DFT results

Task: estimate the HISS result for cubic perovskite FeBaO3 ((111)-plane biaxial strain: +2.4%, cell clamped out of plane).
Answer: frequency of the lowest Γ-point optical mode (negative values denote imaginary frequencies) 49.89 cm⁻¹

Q: What does rev-vdW-DF2 give for CuPt2Pd (P4/mmm) (remark: doubtful: it includes the strain energy of another functional's geometry)?
A: The ΔH_mix relative to Pd3Cu (Pm-3m) and Pt3Cu (Pm-3m) is 2.547 meV per atom.

Task: estimate the DFT-r2SCAN result for LiCsTeCl6 (P312) (at a pressure of 6 GPa).
Answer: volumetric change -23.68 %

Task: estimate the MS0 result for TiHf3Se8 (P1).
Answer: electron band mass 0.96 m0

Task: estimate the PBEsol+DMFT result for Ti2Ru (P4/mmm).
Answer: largest persistent d-electron local moment in the paramagnet 0.203 μB, highest instantaneous on-site magnetic moment of the d electrons 1.674 μB and quasiparticle mass renormalization 1.179

Q: What does DFT-PBEsol give for L21 AlCu2Hf (remark: without LO-TO splitting)?
A: The highest-frequency Γ mode without LO–TO splitting is 262 cm⁻¹.

Q: What does DFT-PBEsol give for Mn4Fe (I4/m) (at a pressure of 8 GPa)?
A: The volumetric change is -3.461 %.

Q: What does TM give for Cd3ZnSTe3 (R3m)?
A: The electron band mass is 0.10 m0.

Q: What does DFT (LDA) give for Mg2PbS3 (P-3m1) (+2% biaxial strain in the (0001) plane, other dimensions held)?
A: The theoretical minimum direct band gap is 1.696 eV.

Q: What does PET-OMat-S (machine-learned potential) give for TlSeS (P21/c)?
A: The G_Hill is 8.30 GPa, the VRH-averaged elastic modulus E is 21.75 GPa, the ν_VRH is 0.310, the speed of sound (longitudinal, polycrystalline) is 2.305 km/s, the transverse sound velocity vt of the polycrystalline aggregate is 1.209 km/s and the Debye temperature ΘD from the average sound velocity is 128.5 K.

Q: What does PET-OMat-S (machine-learned potential) give for Ga2AlAg3Se6 (P31m)?
A: The volume is 22.5 Å3/atom.

Q: What does DFT-HSE06 give for NbZr5N6 (P-6m2)?
A: The average DOS within approximately ±0.4 eV of the Fermi level is 0.238 states/eV per atom.

Q: What does DFT-r2SCAN give for VRbBr6 (C2/m) (remark: doubtful)?
A: The hole effective mass (harmonic mean over directions) is 0.814 m0.

Q: What does DFT (LDA) give for 3R-tungsten disulfide (R3m) (remark: without LO-TO splitting)?
A: The highest-frequency Γ mode without LO–TO splitting is 436 cm⁻¹.
Experimentally, WS2 (P63/mmc) has a highest zone-centre phonon of 438.3 cm⁻¹ (powder, 300 K, infrared reflectance).

Q: What does PET-OMAD-S (machine-learned potential) give for In3Al2AsSb4 (R3m) (remark: without LO-TO splitting)?
A: The highest-frequency Γ mode without LO–TO splitting is 340 cm⁻¹.

Task: estimate the DFT-HSE06 result for ZnSc3N (Pm-3m).
Answer: theoretical band gap 0.00 eV